DFT-r2SCAN run on RhPb (space group No. 189) finished: net magnetic moment μ = 0.00 μB/atom
DFT-r2SCAN run on HgTi2OTe2 (space group No. 123) finished: mean atomic volume = 24.9 Å³ per atom
DFT-r2SCAN run on MgTiSn (space group No. 129), nonmagnetic calculation finished: mean atomic volume = 21.6 Å³ per atom
r2SCAN+rVV10 run on Bi2CdO6 (space group P-31m) finished: bulk elastic modulus = 113 GPa
DFT-r2SCAN run on LuNi2Be2 (space group I4/mmm), no spin finished: shear modulus G = 64 GPa, Young's modulus of elasticity = 164 GPa
DFT-r2SCAN run on ScCo4Cu (space group No. 216) finished: ρ = 7.51 g cm⁻³, E_hull (compound itself excluded from the hull) = 71 meV per atom, cohesive energy of the solid = 4.55 eV/atom, density of states at the Fermi level = 0.74 per eV per atom
DFT-PBE run on Cs3Mo2F9 (space group No. 160) finished: mean atomic volume = 20.8 Å³ per atom
DFT-PBE run on CdCrF6 (space group No. 148) finished: mean atomic volume = 14.8 Å³ per atom; vs experiment: volume = 13.42 Å³/atom (diffraction)